* MgLa3Al2 (space group P-3m1), neutral La vacancy (next to 4 Al and 4 Mg), 48-atom cell: DFT (r2SCAN) electronic DOS in a window of about ±0.4 eV centered on the Fermi energy 0.737 states/eV per atom
* hafnium iron silicide (Hf4FeSi) (space group No. 124), (1 0 1) slab, film thickness 6.1 Å: GAM (remark: doubtful: it includes the strain energy of another functional's geometry) surface formation energy 2.5 J/m2
* cobalt chloride (CoCl3) (space group No. 148): rev-vdW-DF2 ΔEf -0.8 eV/atom
* indium gallium aluminum phosphide (In3GaAl2P6) (space group No. 8), neutral P-on-Al antisite defect (site 2 of 2), 36-atom supercell, elemental reference states: DFT (PBEsol) formation energy E_f 2.8 eV
* CaAuAl (space group P4/nmm), (100) surface, 6.4 Å film: r2SCAN+SOC E_vac − EF 3.4 eV
* calcium zinc arsenide (CaZnAs) (space group No. 12): r2SCAN+SOC (remark: doubtful: it includes the strain energy of another functional's geometry) ΔEf -0.9 eV/atom
* Rb2AgPS4 (space group P-1), (001) surface, 10.1 Å film: HSEsol EA 1.4 eV
* W-Ni-Al compound WNiAl (space group No. 65), (1 0 0) slab, film thickness 8.1 Å: BLYP E_vac − EF 4.1 eV
* ordered CdS0.6Se0.4 (1 0 0) (space group No. 71), film thickness 7.7 Å: DFT-LDA (remark: doubtful: it includes the strain energy of another functional's geometry) surface formation energy 0.7 J/m2
* La2PAs (space group R-3m), (11-20) surface, 6.4 Å film: DFT (r2SCAN) electronic DOS in a window of about ±0.2 eV centered on the Fermi energy 0.499 states/eV per atom
* MoOBr4 (space group No. 79), N substitutional on O, 1-in-5 replacement: hybrid DFT (HSE06) (remark: doubtful: it includes the strain energy of another functional's geometry) substitution energy E_sub 3.9 eV
* hafnium rhodium zinc silicide (HfRh4Zn2Si) (space group No. 123), Al substitutional on Si, 1-in-4 replacement: DFT (r2SCAN) electronic DOS in a window of about ±0.4 eV centered on the Fermi energy 0.219 states/eV per atom
* magnesium zinc telluride (Mg2ZnTe3) (space group No. 9), (0 1 0) slab, film thickness 6.7 Å: DFT-LDA EA 3.8 eV
* AgAl (space group Fd-3m), Zn substituting for Al, 1 in 16: hybrid DFT (HSE06) substitution energy E_sub 0.1 eV
* Y4ScSe7 (space group Cm), neutral Sc-on-Y antisite (site 2 of 4), 36-atom cell: DFT (r2SCAN) average displacement of first-nearest-neighbor atoms away from the defect site -0.077 Å, maximum host-atom displacement 0.108 Å
* UCu2As2 (space group P-3m1), neutral As-on-Cu antisite, 30-atom cell: DFT (r2SCAN) electronic DOS in a window of about ±0.4 eV centered on the Fermi energy 0.553 states/eV per atom, spin polarization ratio near the Fermi energy 66.01 %, total spin moment ms of the cell 12.07 μ_B, largest single-site spin moment (m_max) 2.119 μ_B
* In2Ga3AlSb6 (space group P-4m2), Ge substituting for Sb (site 1 of 3), 1 in 12: r2SCAN+SOC substitution energy E_sub 0.9 eV
* Ga2AlInSe2S2 (space group No. 8): rev-vdW-DF2 hole eff. mass (directional harmonic avg.) 0.305 mₑ
* La3NPBi (1 1 0) (space group No. 11), film thickness 7.7 Å: SOGGA EA 2.9 eV
* Al6BAs7 (space group R3m), neutral B vacancy, 56-atom cell, from the pure elements: DFT (r2SCAN) formation energy E_f 0.5 eV
* Au-Ag-In-Sn compound Au7AgIn6Sn2 (space group No. 25), neutral Au-on-In antisite defect (site 4 of 4), 32 atoms/cell: hybrid DFT (HSE06) electronic DOS in a window of about ±0.4 eV centered on the Fermi energy 0.292 states/eV per atom
* scandium indium aluminum nitride (Sc3In2AlN6) (space group No. 38), Pb substitutional on In (site 2 of 2), x_Pb = 8.33%: DFT (r2SCAN) lattice parameter along the a axis 4.516 Å, b-axis lattice constant 4.525 Å, length of lattice vector c 13.46 Å, relative change in mean atomic volume 0.527 %
* RhCo2Pt (space group I-4m2), (100) surface, 7.4 Å film: optB88-vdW magnetic moment 1.2 μB per atom
* B1 NbC, Cd substitutional on Nb, 1-in-16 replacement: SG4 electronic DOS in a window of about ±0.4 eV centered on the Fermi energy 0.366 states/eV per atom
* Sr8Si3GeO16 (space group No. 1): MS0 (remark: doubtful: it includes the strain energy of another functional's geometry) ΔEf -3.1 eV/atom
* Pb2STe (space group C2/m), (001) surface, 21.5 Å film: DFT-LDA calculated minimum direct band gap 0.467 eV
* FePtPdNi (space group R3m), (11-20) surface, 4.0 Å film: DFT (PBEsol) E_vac − EF 4.8 eV
* Ti-Co-Al compound TiCoAl4 (space group No. 38), (0 1 0) slab, film thickness 9.8 Å: vdW-DF3-opt2 (remark: doubtful: it includes the strain energy of another functional's geometry) surface formation energy 1.7 J/m2
* HgSbTeI (space group No. 8): DFT (PBEsol) (remark: without LO-TO splitting) highest-frequency Γ mode without LO–TO splitting 174 cm⁻¹
* PbBiO2F (1 0 0) (space group No. 11), film thickness 12.3 Å: MS-B86bl (remark: doubtful: it includes the strain energy of another functional's geometry) surface formation energy 0.2 J/m2
* chalcopyrite MgSiAs2, Sn substitutional on As, x_Sn = 3.12%: hybrid DFT (HSE06) calculated width of the largest electronic gap close to EF 0.924 eV, calculated highest occupied to lowest unoccupied eigenvalue gap 0.924 eV, total spin moment ms of the cell 1 μ_B, largest single-site spin moment (m_max) 0.202 μ_B [experiment: undoped MgSiAs2 (I-42d): band gap 1.83 eV]
* Ti2TaNbC4 (space group I4/mmm): DFT-LDA electronic DOS in a window of about ±0.4 eV centered on the Fermi energy 0.308 states/eV per atom